Simulation summary

Task: estimate the HSEsol result for LaSe$_2$ (lanthanum diselenide) [P4/nmm].
Answer: calculated band gap 0.00 eV
Experimentally, LaSe2 (P21/c) has a band gap of 1.06 eV (film, optical transmission).

Q: What does TASK give for Ge$_2$ZnS$_2$Te [P$\bar{3}$m1]?
A: The calculated band gap is 0.00 eV.

Task: estimate the B3PW91 result for ordered In$_{0.5}$Ga$_{0.25}$Al$_{0.25}$N [Amm2] (uniaxial ε_[100] = +1%, ε$_⊥$ = 0).
Answer: calculated band gap 2.13 eV

Task: estimate the r²SCAN result for In3AlP4 [R-3m] (-1.5% uniaxial strain along [0001]).
Answer: calculated band gap 0.00 eV
When In3AlP4 (alloy, P63mc) is measured, the band gap is 2.05 eV (nanostructure, 300 K, cathodoluminescence).

Q: What does HSE06+D3(BJ) give for In$_3$Se$_4$ [R$\bar{3}$m] (uniaxial [1$\bar{1}$00] strain of -2.4%)?
A: The calculated band gap is 0.00 eV.
In experiments on In3Se4 (phase not stated), the optical gap is 0.55 eV (approximate, self-doped n-type).

Q: What does HSE12s+SOC give for ordered Ba$_{1.5}$Sr$_{1.5}$Sn$_{0.5}$Ge$_{1.5}$Pb [C2]?
A: The calculated band gap is 0.00 eV.

Task: estimate the GW (G₀W₀@PBE) result for wurtzite AlAs [P63mc] (-1% uniaxial strain along [0001]).
Answer: calculated band gap 2.34 eV
Experiment gives unstrained AlAs (zincblende, F-43m) a band gap of 2.15 eV (298 K).

Task: estimate the CAM-B3LYP result for Na$_2$O (disodium oxide) [P6$_3$mc] (remark: doubtful: the k-mesh, or the interpolation on it, may be too coarse).
Answer: calculated band gap 6.79 eV

Task: estimate the HSE06 result for Cd$_6$BeS$_3$Te$_4$ [R3m].
Answer: calculated band gap 0.95 eV

Q: What does revTPSS give for Cs$_2$PdBi$_2$ [Cmcm]?
A: The calculated band gap is 0.62 eV.

Q: What does vdW-DF2 give for BaMgZnGa2 [F222]?
A: The calculated band gap is 0.00 eV.

Task: estimate the r2SCAN+D3(BJ) result for BiSeI (bismuth selenoiodide) [P2$_1$/m].
Answer: calculated band gap 1.60 eV
Experimentally, BiSeI (Pnma) has a band gap of 1.31 eV (single crystal, optical measurement).